First-principles data

Experiment gives Ni (Fm-3m) a C12 of 153 GPa (fcc, 300 K), a C44 of 122 GPa (single crystal, 298 K, zero magnetic field), an ordered moment of 0.62 μB (for Ni, neutron scattering), a Poisson's ratio of 0.306 (hard temper), a longitudinal speed of sound of 6040 m/s (298 K) and a transverse speed of sound of 3.13 km/s. With r2SCAN, we obtain for nickel an elastic stiffness constant C<sub>12</sub> of 173.4 GPa, an elastic stiffness constant C<sub>44</sub> of 143.3 GPa, a largest single-site spin moment (m<sub>max</sub>) of 0.742 μB, a Poisson's ratio ν<sub>H</sub> in the Hill approximation of 0.291, an aggregate compressional wave velocity V<sub>P</sub> of 6.232 km s⁻¹ and a transverse sound velocity v<sub>t</sub> of the polycrystalline aggregate of 3.382 km s⁻¹.

With PBE, we obtain for corundum-type titanium(III) oxide (R-3c) (+1% uniaxial strain along [11-20], other dimensions held) an avg. NN distance r<sub>NN</sub> of 2.029 Å, a smallest first-neighbour distance of oxygen of 2.028 Å and a d<sub>max</sub> from O to its first coordination shell of 2.086 Å.

Calculations on InAl<sub>3</sub>O<sub>6</sub> (Cm) with PBEsol yield a V/N of 10.7 Å³ per atom.

With PBE, we obtain for cubic rubidium nickel fluoride (Pm-3m) (on the lattice of KNiF3) an avg. NN distance r<sub>NN</sub> of 2.197 Å and a Rb-site bond length averaged over the 12 nearest neighbours of 2.870 Å.

With MACE-MPA-0 (machine-learned potential), we obtain for Ta<sub>2</sub>W<sub>2</sub>CN<sub>3</sub> (P3m1) (remark: without LO-TO splitting) a highest phonon wavenumber at q = 0 (without LO–TO splitting) of 512 cm-1.

Calculations on Fe<sub>5</sub>Pt<sub>2</sub>Ni<sub>3</sub> (P4/mmm) (-1% biaxial strain in the (001) plane) with PBEsol yield a magnetic moment of 1.58 μB per atom.

With PBE, we obtain for Fe<sub>5</sub>Ni<sub>2</sub> (C2/m) (+2.4% biaxial strain in the (001) plane) a V/N of 11.9 Å³ per atom.

With LDA, we obtain for TaNb<sub>3</sub>N<sub>4</sub> (P-6m2) a V/N of 10.3 Å³ per atom.